* Al2AsSb (space group No. 21), -1.5% uniaxial deformation along [100]: HSE06@PBE calculated minimum direct band gap 1.729 eV
* AsGaIn2P2 (space group No. 44): B3PW91 calculated minimum direct band gap 1.639 eV
* WMoO6 (space group Pm), +2.25% shear strain between [100] and [010]: HSE06@PBE calculated minimum direct band gap 3.892 eV
* In2Ge2O7 (space group Fd-3m), +3.6% biaxial strain in the (001) plane, other dimensions held: r²SCAN calculated minimum direct band gap 1.266 eV [experimental value: unstrained In2Ge2O7 (C2/m): band gap 4.43 eV]
* HfSSe, freestanding sheet: GGA-PBEsol calculated minimum direct band gap 1.534 eV
* layered hexagonal scandium mononitride: revTPSS calculated minimum direct band gap 1.198 eV [experimental value: ScN (rock-salt, Fm-3m): smallest direct gap 2.1 eV]
* PbZnSeTe (space group P3m1), on the lattice of PbCdSeTe: PBE0@PBE calculated minimum direct band gap 2.430 eV
* cesium hexachlorotellurate (space group No. 225): HSE06@PBE calculated minimum direct band gap 3.524 eV
* CuAu-I-type AsGa2Sb, lattice fixed to that of Al2AsSb: HSE calculated minimum direct band gap 0.381 eV [experimental value: unstrained GaAs0.5Sb0.5 (alloy, F-43m): band gap 0.81 eV]
* MgIn2TiS6 (space group R3), on the lattice of MgBi2TiS6: GGA-PBEsol calculated minimum direct band gap 1.079 eV
* HfO9Sr3Ti2 (space group No. 123): vdW-DF calculated minimum direct band gap 2.171 eV
* Pt3S3SeTe2, freestanding sheet, under an in-plane biaxial strain of +2%: GGA-PBE calculated minimum direct band gap 1.217 eV
* caesium auride (space group No. 221): PBE0 calculated minimum direct band gap 2.210 eV
* trilithium nitride (space group No. 191), under biaxial strain of -1% in the (0001) plane: HSE06@PBE calculated minimum direct band gap 2.325 eV
* Tl3AsSe3 (space group R3m), -2% biaxial strain in the (10-10) plane: HSE06@PBE calculated minimum direct band gap 1.435 eV [experimental value: unstrained Tl3AsSe3 (R3m): band gap 1.3 eV]
* Al2HfO6Sr (space group No. 123), pressure: 5 GPa: GGA-PBE calculated minimum direct band gap 2.869 eV
* Ge2N2O (space group Imm2), -3% uniaxial strain along [010]: GGA-PBE calculated minimum direct band gap 3.070 eV
* Ba2O6TiZr (space group No. 123), pressure: 8 GPa: r2SCANh calculated minimum direct band gap 3.755 eV
* thallium bismuth diselenide (space group No. 166): r²SCAN calculated minimum direct band gap 0.465 eV
* zirconium orthosilicate (space group No. 4), lattice fixed to that of ZrTiO4: DFT-LDA calculated minimum direct band gap 4.239 eV
* InTeI (space group P21/c): rev-vdW-DF2 calculated minimum direct band gap 1.133 eV
* ZrSnS2Se2 (space group C2): r²SCAN calculated minimum direct band gap 1.353 eV
* HfO6SnSr2 (space group No. 83), under biaxial strain of +1% in the (001) plane: HSE06@PBE calculated minimum direct band gap 5.605 eV
* disodium oxide (space group No. 224), lattice fixed to that of Ag2O: HSEsol calculated minimum direct band gap 2.026 eV
* GeSe, sheet, -0.8% uniaxial strain in its plane, at right angles to a shortest lattice vector: GGA-PBEsol calculated minimum direct band gap 2.405 eV
* Ca2O6SnTi (space group No. 123): GGA-PBE calculated minimum direct band gap 2.436 eV
* HfO6Zr2 (space group No. 164): HSE06@PBE calculated minimum direct band gap 5.641 eV
* lead dichloride, freestanding sheet, ε = +1% along the shortest lattice translation, zero transverse strain: HSE calculated minimum direct band gap 4.743 eV
* HgMgSe2 (space group No. 156): PBE0 calculated minimum direct band gap 1.846 eV
* HgSe6Zn5 (space group No. 6), +2% biaxial strain in (001), no Poisson relaxation: HSE06@PBE calculated minimum direct band gap 1.489 eV
* Sb4Se3Te3, freestanding sheet: HSE06@PBE calculated minimum direct band gap 1.245 eV
* NaCl-type silver(I) chloride, +0.75% uniaxial deformation along [110]: HSE06@PBE calculated minimum direct band gap 4.681 eV [experimental value: unstrained AgCl (Fm-3m): smallest direct gap 5.1 eV (roughly, at an unstated temperature, from the absorption edge)]